Calculated properties

According to SCAN+rVV10, hcp calcium metal (#194) has a DOS within ~0.4 eV of E_F of 1.345 states/eV per atom.
According to r2SCAN+SOC, Cs₄KH₅ (#166) (remark: doubtful) has an effective mass of electrons of 0.50 m_e.
At the HSE06 hybrid DFT level, magnesium carbonate (#150) (-2% uniaxial strain along [0001]) shows a calculated band gap E_g of 7.0 eV.
At the DFT (PBEsol) level, K₂CuCl (#63) shows a lowest optical phonon frequency at Γ (imaginary shown as negative) of 29.39 cm^-1.
At the MACE-MPA-0+D3(BJ) (machine-learned potential) level, In₄AsPSb₂ (#82) (+2% uniaxial strain along [001]) (remark: without LO-TO splitting) shows a highest Γ-point phonon frequency of 310 cm^-1.
According to BLYP, Mo2AsP (Imm2) has a DOS within ~0.2 eV of E_F of 0.766 states/eV per atom and a mean Fermi speed of 3.038 10⁵ m/s.
According to PBEsol+U+SOC, BaMoF₆ (#166) has a magnetization M of 0.2 μ_B/atom.
According to DFT-LDA, InBN₂ (#115) has a hole effective mass (harmonic mean over directions) of 0.320 m_e, a G_VRH of 121.1 GPa, a Young's modulus (Voigt–Reuss–Hill average) of 309.0 GPa, an elastic modulus C11 of 416.3 GPa and an elastic modulus C12 of 76.04 GPa.
According to r2SCAN meta-GGA, strontium aluminum niobate (#225) (+3% biaxial strain in the (111) plane) has an elastic strain energy of 24.56 meV atom⁻¹ and a mean biaxial stress (tension positive) of 10.92 GPa.
At the r2SCAN meta-GGA level, HgZn₃Se₂Te₂ (#8) shows a ΔE_f of -0.5 eV per atom.
According to SCAN+rVV10, Y₃PdAl₅ (#189) has a ΔE_f of -0.8 eV per atom.
At the MACE-MPA-0+D3(BJ) (machine-learned potential) level, AsF₄ (#1) (at 4.5 GPa) (remark: without LO-TO splitting) shows a highest Γ-point phonon frequency of 725 cm^-1.
According to HSE06 hybrid DFT, Ba₂Ca₃Ge (#166) has an elastic modulus C44 of 10.73 GPa, a VRH Poisson's ratio of 0.336, a longitudinal wave velocity of the polycrystalline aggregate of 2.875 km s⁻¹, a transverse wave speed c_T in a polycrystalline solid of 1.430 km s⁻¹ and a θ_D from the mean sound velocity of 138.2 K.
At the DFT (PBEsol) level, SrMgS₄ (#23) shows a static ε_r of 12.
According to HSE06+D3(BJ), zirconium triselenide (#11) (+3% biaxial strain in the (001) plane) has a calculated band gap E_g of 1.1 eV. As measured, unstrained ZrSe3 (P21/m) has a band gap of 1.1 eV (single crystal, 295 K, optical absorption).
At the HSE06 hybrid DFT level, InGaBP₃ (#156) (-3% uniaxial strain along [0001]) shows a calculated minimum direct band gap of 0.822 eV.
At the DFT-LDA level, Sr₃Ga₂S₆ (#139) shows an average volume per atom of 23 Å³ per atom.
According to r2SCAN+rVV10, LaPdMnGe₂ (#119) (-1% biaxial strain in the (110) plane) has an average volume per atom of 19 Å³ per atom.
According to PBEsol0, Cu2CaCl4 (P-42m) has a calculated minimum direct band gap of 4.065 eV.
According to DFT-LDA, L12 TiRh₃ has an average volume per atom of 13 Å³ per atom. As measured, it has a volume of 13.96 Å³/atom (diffraction).
According to r2SCAN meta-GGA, TiVC (#166) has a DOS within ~0.2 eV of E_F of 0.712 states/eV per atom, a Drude plasma energy ħω_p averaged over directions of 3.005 eV, an ω_p (basal plane) of 3.350 eV, a ħω_p,c of 2.157 eV, a directionally averaged resistivity–mean free path product of 15.31 10⁻¹⁶ Ω m² and a resistivity–mean free path product in the basal plane of 12.81 10⁻¹⁶ Ω m².
According to PET-MAD-S 1.6 (machine-learned potential), Nb4Mn (I4/m) (+2% biaxial strain in the (001) plane) has an elastic strain energy of 12.82 meV atom⁻¹ and a mean biaxial stress (tension positive) of 5.935 GPa.
According to r2SCAN meta-GGA, Ca₂Ga₄SO₇ (#160) (remark: without LO-TO splitting) has a highest Γ-point phonon frequency of 691 cm^-1.
At the DFT-LDA level, TiAgZn2 (Fm-3m) (remark: without LO-TO splitting) shows a highest Γ-point phonon frequency of 259 cm^-1.
According to HSE06 hybrid DFT, TiSiC₂ (#160) has a calculated band gap E_g of 1.8 eV.
At the HSE06 hybrid DFT level, VMo₂B₂ (#127) shows a DOS within ~0.2 eV of E_F of 0.331 states/eV per atom.
At the HSE06+BSE level, AgInC₄N₄ (#215) shows an E_b^exc of the direct-exciton ground state of 2.018 eV, an optical gap (lowest bright exciton) of 3.955 eV and a refractive index at λ = 589 nm from the Bethe–Salpeter equation of 1.641.
According to revTPSS, TiRu₂RhAl₂ (#99) has a ΔE_f of -0.8 eV per atom.
According to rVV10, H₅NCl₂ (#44) (at 2 GPa) has a lowest optical phonon frequency at Γ (imaginary shown as negative) of 108.9 cm^-1.
According to DFT (PBEsol), ZrNi₆Si₄ (#187) has a calculated band gap E_g of 0.0 eV.
At the DFT (PBEsol) level, SrAlSi (#63) shows a resistivity ρ at 300 K of 30 micro-ohm cm.
According to WC, BCT-zinc(II) oxide (+1.6% uniaxial strain along [001]) has a calculated minimum direct band gap of 0.740 eV. Experiment gives unstrained ZnO (P63mc) a band gap of 3.44 eV (0 K).